Crystal & Space group & Case & Method & Remark & Result & experiment \\
\hline
monoclinic Ba2B6O9(OH)4 & P21 & - & r²SCAN0 & - & lattice parameter a 6.809 Å; lattice parameter b 8.677 Å; unit cell dimension c 8.441 Å; lattice angle β 100.71 deg & - \\
cotunnite-type stannous chloride & - & - & r²SCAN+D3 & - & lattice parameter a 7.894 Å; lattice parameter b 4.306 Å; unit cell dimension c 9.394 Å & a = 7.793, b = 4.43, c = 9.207 Å (diffraction, on the paper's own axes) \\
NiTa2O6 & P42/mnm & - & RPBE & - & static dielectric constant ε0 37.8 & static permittivity 25 (ceramic, microwave frequency) \\
scheelite-type barium molybdate & - & - & r²SCAN+D4 & - & bulk modulus B0 65 GPa & bulk modulus 56 GPa (scheelite, high-pressure synchrotron powder X-ray diffraction) \\
Cs2AgBiBr6 & Fm-3m & - & vdW-DF-cx & - & second-order elastic constant C33 45.4 GPa; second-order elastic constant C44 7.7 GPa; second-order elastic constant C66 7.7 GPa & C44 10.1 GPa (single crystal, 293 K, Brillouin light scattering) \\
CsCl-type cesium bromide & Pm-3m & geometry: r2SCAN-rVV10 & HISS & - & calculated electronic band gap 6.30 eV & band gap 7.3 eV \\
zircon-type yttrium arsenate & I41/amd & - & revTPSS & - & formation energy -2.43 eV atom⁻¹ & - \\
Co2MnGe & Fm-3m & - & DFT-PBEsol & - & site-resolved spin magnetic moment of Co 1.04 Bohr magnetons; site-resolved spin magnetic moment of Mn 2.91 Bohr magnetons & ordered moment 0.75 μB (for Co, spin moment, neutron scattering), ordered moment 3.25 μB (for Mn, XMCD) \\
cubic terbium iron garnet & Ia-3d & - & r²SCAN+D4 & 4f moments left out & magnetization M 0.25 μB/atom & saturation moment per atom 0.91 μB (garnet) \\
orthorhombic mercuric chloride & Pnma & - & r²SCAN+rVV10 & - & lattice parameter a 12.642 Å; lattice parameter b 5.863 Å; unit cell dimension c 4.269 Å & a = 12.735, b = 5.963, c = 4.325 Å (diffraction, on the paper's own axes) \\
rhombohedral potassium magnesium carbonate & R-3m & - & BLYP & - & bulk modulus B0 46 GPa & bulk modulus 57 GPa (single crystal, synchrotron single-crystal XRD in a diamond-anvil cell) \\
monoclinic Cs3Nb2AsSe11 & Cc & geometry: r2SCAN-rVV10 & hybrid DFT (HSE06) & - & calculated direct gap Eg^dir 2.05 eV & - \\